compound  space group  system  functional  calculated energy band gap [eV]  measured
CrB-type nickel monoboride  -  -  rev-vdW-DF2  0.0  band gap 0 eV (metallic, no gap)
ordered SrAuGe0.5Si0.5  P4mm, #99  on the lattice of Sr2Rh2GeSi  HISS  0.0  -
SnHfS4  P3m1, #156  +1.5% biaxial strain in the (0001) plane, other dimensions held  rev-vdW-DF2  1.0  -
ordered Ga0.25Al0.75N  Amm2, #38  +2% uniaxial strain along [100]  PBEsol  3.1  Ga0.25Al0.75N (alloy, wurtzite, P63mc): band gap 5.25 eV (film, 300 K, deep-UV photoluminescence)
Nb3S5Te  Cm, #8  -  rVV10  0.0  -
palmierite-type barium orthovanadate  -  -0.5% biaxial strain in the (0001) plane  HSE06  5.5  unstrained Ba3V2O8 (R-3m): band gap 3.8 eV (powder, diffuse reflectance)
Heusler ScNi2Sn  Fm-3m  -  HSE06  0.0  -
wurtzite GaN  P63mc  +3% biaxial strain in the (11-20) plane  HSE06  2.6  unstrained GaN (wurtzite, P63mc): band gap 3.4 eV (optical)